DFT results

At the r²SCAN+rVV10 level, La2InFeO6 (R-3) (remark: not the ground state) shows a maximum local spin moment of 4.047 μB.

According to HSE06, Ag2FeSiS4 (Fmm2) has a maximum local spin moment of 3.562 μB.

According to HSE06, Cr3Al (Fm-3m) (lattice parameters set to Co3Al values) (remark: doubtful) has a maximum local spin moment of 2.791 μB.

At the mBJ level, RbCrF6 (R-3) (-2.4% equibiaxial strain in (0001)) shows a maximum local spin moment of 0.820 μB.

According to PBE0, Ba2MnTeO6 (Fm-3m) (+0.75% biaxial strain in the (001) plane) (remark: not the ground state) has a maximum local spin moment of 4.422 μB, an energy relative to the unstrained structure of 0.916 meV/atom and an average in-plane stress (tensile positive) of 1.386 GPa. In experiments on unstrained Ba2MnTeO6 (Fm-3m), the ordered moment is 4.34 μB (for Mn, 2.1 K, neutron powder diffraction).

At the SCAN+rVV10 level, Fr2MnCdBrCl5 (Cm) shows a maximum local spin moment of 4.523 μB.

According to HSE06, Ba2Cu2CoO2Se2 (I4/mmm) has a maximum local spin moment of 2.421 μB.

According to Hartree-Fock, CoC2N2S2 (P-1) has a maximum local spin moment of 0.927 μB. In the lab, CoC2N2S2 (C2/m) shows an ordered moment of 3.018 μB (for Co, 1.5 K, powder neutron diffraction).

At the HSE06 level, MgVO3 (Cmcm) ((100) plane strained biaxially by +1.6%, remaining dimensions unchanged) shows a maximum local spin moment of 0.791 μB, an energy relative to the unstrained structure of 6.622 meV/atom and an average in-plane stress (tensile positive) of 4.642 GPa.

At the HSE06 level, FePtO3 (R-3) (remark: not the ground state) shows a maximum local spin moment of 3.901 μB.

According to HISS, TiAgF6 (P-1) has a maximum local spin moment of 0.767 μB.

At the PBEsol+SOC level, rubidium hexafluoroiridate(V) (R-3m) shows a maximum local spin moment of 0.615 μB and a largest orbital moment magnitude on any atom of 0.215 μB.

At the r²SCAN50 level, Cs2NiO2 (I4/mmm) shows a maximum local spin moment of 1.684 μB.

According to PBEsol+SOC, AgCuAsO4 (I-4) (+4.5% shear strain between [100] and [001]) has a maximum local spin moment of 0.530 μB and a largest orbital moment magnitude on any atom of 0.111 μB.

At the HSE06 level, Mn2CoAl (F-43m) (-3% equibiaxial strain in (110)) (remark: doubtful: the run may have ended in a false, metastable or unconverged electronic or spin state) shows a maximum local spin moment of 3.726 μB.

According to WC, Zn5NiO6 (C2/m) has a maximum local spin moment of 1.536 μB.

At the HSE06 level, AgMnAlTe3 (Cm) (remark: not the ground state) shows a maximum local spin moment of 4.629 μB.

At the r²SCAN+rVV10 level, Ba2TiMnO6 (Fm-3m) (remark: not the ground state) shows a maximum local spin moment of 2.601 μB.

At the PBEsol level, CdMn2TiO6 (R3) (lattice parameters set to CdMn2SnO6 values) shows a maximum local spin moment of 3.962 μB.

According to HSE06, GdScO2 (R-3m) has a maximum local spin moment of 6.846 μB.

At the PBEsol level, BaNi (P6_3/mmc) (lattice parameters set to BaPt values) shows a maximum local spin moment of 0.000 μB.

At the vdW-DF-cx level, MnPtO3 (R-3) shows a maximum local spin moment of 4.244 μB.

According to HSE06, BaVO2H (P4/mmm) has a maximum local spin moment of 1.582 μB.

According to PBEsol+U, In2MnSnS4 (I-42m) has a maximum local spin moment of 4.509 μB.

At the PBEsol level, Ba2V3O9 (P2_1) (+1% equibiaxial strain in (001)) shows a maximum local spin moment of 0.713 μB, an energy relative to the unstrained structure of 1.073 meV/atom and an average in-plane stress (tensile positive) of 1.155 GPa.

At the GAM level, BaSr2NiO4 (C2/c) shows a maximum local spin moment of 1.261 μB.

According to rSCAN, AgCuF6 (R-3) (remark: doubtful: the run may have ended in a false, metastable or unconverged electronic or spin state) has a maximum local spin moment of 0.007 μB.

According to r²SCAN+SOC, Mn2RuC6As6 (P-31m) has a maximum local spin moment of 4.242 μB and a largest orbital moment magnitude on any atom of 0.009 μB.

At the WC level, Ba2HfMnO6 (Fm-3m) (remark: not the ground state) shows a maximum local spin moment of 2.594 μB.

According to N12, Ba2CrSbO6 (Fm-3m) has a maximum local spin moment of 2.675 μB.

According to r2SCAN, TiCrNiAl (F-43m) (-1.2% uniaxial strain along [001]) has a maximum local spin moment of 3.582 μB, an energy relative to the unstrained structure of 0.583 meV/atom and a uniaxial stress (tension positive) of -1.131 GPa.

According to r²SCAN+D4, copper(II) sulfate (I-4) (lattice parameters set to AgSO4 values) has a maximum local spin moment of 0.720 μB. In the lab, unstrained CuSO4 (Pnma) shows an ordered moment of 0.83 μB (for Cu, 4.2 K).